At the r2SCAN+D4 level, tetragonal PH4I (#129) shows a calculated smallest direct gap of 4.340 eV.
At the r²SCAN level, monoclinic ordered GaP0.5As0.5(010) surface (#11) (5.9 Å thick film) shows a calculated smallest direct gap of 0.247 eV. In experiments on GaP0.5As0.5 (alloy, F-43m), the smallest direct gap is 2.04 eV (polycrystal, 1e+17 carriers per cm³, 300 K, electroreflectance).
At the HISS level, the (11-20) surface of MgZn2O3 (P-3m1) (7.5 Å film) shows a calculated smallest direct gap of 2.918 eV. Measurements on MgZn2O3 (alloy, P63mc) find a band gap of 3.99 eV (film, optical transmission).
According to HSE12s+SOC, monoclinic ordered In0.8Al0.2P0.4Sb0.6(100) surface (#5) (9.7 Å thick film) has a calculated smallest direct gap of 1.442 eV.
According to HISS, scheelite-type VScO4(001) surface (#88) (7.9 Å thick film) has a calculated smallest direct gap of 4.882 eV. In the lab, bulk VScO4 (I41/amd) shows an optical gap of 3.49 eV (77 K, lowest band of the luminescence excitation spectrum).
At the HSE level, rhombohedral CdCN2(11-20) surface (#166) (5.3 Å thick film) shows a calculated smallest direct gap of 3.326 eV.
At the WC level, monoclinic Tl2TeCl2Br4(001) surface (#12) (12.1 Å thick film) shows a calculated smallest direct gap of 2.415 eV.
At the HISS level, orthorhombic Ag2GeS2Te(010) surface (#44) (17.8 Å thick film) shows a calculated smallest direct gap of 1.460 eV.
At the HSE level, the (100) surface of Rb5Au3O2 (Pbam) (7.3 Å film) shows a calculated smallest direct gap of 1.938 eV.
According to HSE, rhombohedral PbCsAs (#160) has a calculated smallest direct gap of 0.930 eV.
At the HSE level, orthorhombic Hg2MgSSe2 (#36) shows a calculated smallest direct gap of 1.247 eV.
At the HSE level, tetragonal Ga2GeS(110) surface (#122) (7.9 Å thick film) shows a calculated smallest direct gap of 1.770 eV.
According to DFT-LDA, trigonal MgAs2O6(11-20) surface (#162) (4.8 Å thick film) has a calculated smallest direct gap of 2.053 eV.
According to r2SCAN+D3(BJ), a sheet of YBiO2I2 (P4mm) (3 layers) has a calculated smallest direct gap of 2.079 eV.
At the revTPSS level, orthorhombic PbSbO2I (#63) shows a calculated smallest direct gap of 1.956 eV. Measurements on PbSbO2I (alloy, I4/mmm) find a band gap of 2.48 eV (UV/Vis diffuse reflectance).
According to HSEsol, monoclinic Ge2Si5C(010) surface (#8) (7.3 Å thick film) has a calculated smallest direct gap of 0.915 eV.
At the HISS level, monoclinic In2S3 (#11) shows a calculated smallest direct gap of 2.716 eV. When In2S3 (β, I41/amd) is measured, the smallest direct gap is 2.03 eV (300 K, optical).
At the SOGGA level, orthorhombic La2Sr2O5(001) surface (#64) (13.6 Å thick film) shows a calculated smallest direct gap of 2.718 eV.
At the HSE level, tetragonal Ag2KPSe4(100) surface (#121) (10.3 Å thick film) shows a calculated smallest direct gap of 1.961 eV.
At the HSE level, the (100) surface of InGa2As2Sb (Imm2) (6.3 Å film) shows a calculated smallest direct gap of 1.223 eV.
At the PBEsol+D3(BJ) level, monoclinic CdTlRbSe2 (#12) shows a calculated smallest direct gap of 1.625 eV.
According to r2SCAN+D3(BJ), a 2D sheet of orthorhombic ZnTeMoO6 (#18) (layer count 2) has a calculated smallest direct gap of 3.379 eV.
At the HSE level, tetragonal In2KClBr2(110) surface (#139) (12.9 Å thick film) shows a calculated smallest direct gap of 2.938 eV.
According to HSE, orthorhombic CdCa2As2 (#36) has a calculated smallest direct gap of 1.556 eV. Measurements on CdCa2As2 (Cmc21) find a band gap of 1.0 eV (UV/vis absorption).
At the GLLB-SC level, a 2D sheet of trigonal Zr2HfS6 (#162) (layer count 3) shows a calculated smallest direct gap of 2.701 eV.
According to HSE06@PBE, monoclinic As2Se3 (#12) has a calculated smallest direct gap of 1.098 eV. Experimentally, As2Se3 (phase not stated) has a smallest direct gap of 2.2 eV (single crystal, optical absorption and photoconduction).
At the HSE level, the (100) surface of CsRbBr2F2 (I4mm) (6.2 Å film) shows a calculated smallest direct gap of 2.464 eV.
At the TM level, the (100) surface of GaAl2N3 (I-4m2) (7.8 Å film) shows a calculated smallest direct gap of 2.297 eV. Experiment gives GaAl2N3 (alloy, P63mc) a band gap of 4.87 eV (film, optical transmittance and reflectance).
According to r2SCAN+D3(BJ), a 2D sheet of monoclinic ordered MoSSe0.5Te0.5 (#6) (thickness 1 layer) has a calculated smallest direct gap of 1.482 eV.
At the HSE level, orthorhombic PtCa2O4 (#55) shows a calculated smallest direct gap of 3.262 eV.
At the HSE level, the (010) surface of Na2PtTe2 (Cmc21) (11.4 Å film) shows a calculated smallest direct gap of 1.495 eV.
According to DFT-LDA, tetragonal Sn2Pb3SeTe4(110) surface (#139) (9.5 Å thick film) has a calculated smallest direct gap of 0.302 eV.